DFT results

Task: estimate the r²SCAN result for ZrWTeO8 (P2).
Answer: shear modulus 55 GPa and elastic modulus 139 GPa

Q: What does r²SCAN give for the cesium barium hafnium oxide Cs2BaHf2O6 (I4/mmm)?
A: The shear modulus is 32 GPa and the elastic modulus is 82 GPa.

Task: estimate the r²SCAN result for Sc2Si2O7 (P-1).
Answer: shear modulus 60 GPa and elastic modulus 150 GPa
Experimentally, Sc2Si2O7 (beta (type C), C2/m) has a Young's modulus of 229 GPa (ceramic, 300 K, nanoindentation).

Q: What does r²SCAN give for the strontium rhodium oxide SrRh3O6 (Cmcm)?
A: The shear modulus is 49 GPa and the elastic modulus is 127 GPa.

Task: estimate the r²SCAN result for olivine-type Ca2SiS4.
Answer: shear modulus 21 GPa and elastic modulus 55 GPa

Q: What does r²SCAN give for Ti2Ru8AlSi5 (P4/mmm)?
A: The shear modulus is 133 GPa and the elastic modulus is 343 GPa.

Q: What does r²SCAN give for the lithium bismuth selenide Li7BiSe2 (C2/m)?
A: The shear modulus is 26 GPa and the elastic modulus is 61 GPa.

Q: What does r²SCAN give for Nb2Zr2C3As (P63/mmc)?
A: The shear modulus is 109 GPa and the elastic modulus is 279 GPa.

Q: What does r²SCAN give for NaBC7 (Pm)?
A: The shear modulus is 81 GPa and the elastic modulus is 195 GPa.

Q: What does r²SCAN give for La3PTe2 (Immm)?
A: The shear modulus is 33 GPa and the elastic modulus is 84 GPa.

Q: What does r2SCAN+U give for K3MoO5 (P4/nmm)?
A: The shear modulus is 12 GPa and the elastic modulus is 31 GPa.

Q: What does r²SCAN give for the barium uranium oxide Ba2U2O7 (Fd-3m)?
A: The shear modulus is 58 GPa and the elastic modulus is 149 GPa.

Q: What does r²SCAN give for intermetallic Sr2RhSn (Amm2)?
A: The shear modulus is 14 GPa and the elastic modulus is 36 GPa.

Q: What does r²SCAN give for Mo2CoAs3 (P63/mmc)?
A: The shear modulus is 109 GPa and the elastic modulus is 272 GPa.

Q: What does r2SCAN+rVV10 give for 4H-GaAs?
A: The shear modulus is 48 GPa and the elastic modulus is 118 GPa.
As measured, GaAs (F-43m) has a shear modulus of 46.6 GPa and a Young's modulus of 119 GPa (single crystal).

Task: estimate the r²SCAN result for the lutetium sulfide Lu2S3 (Ia-3).
Answer: shear modulus 32 GPa and elastic modulus 84 GPa